Simulation summary

YIr2Si2 [I4/mmm]
functional: PBEsol
volume: 16.1 Å³/atom
measured: YIr2Si2 (P4/nmm): volume 16.12 Å³/atom (293 K, diffraction)